Simulation summary

Crystal; Space group; Functional; DOS within ~0.4 eV of EF [states/eV per atom]; Degree of spin polarisation around EF [%]; Largest atomic spin magnetic moment [μB]; measured
Ti3Cu4; I4/mmm; DFT-HSE06; 0.309; -6.02; 0.514; ordered moment = 0.17 μB (single crystal, for Ti, 5 K, single-crystal neutron diffraction)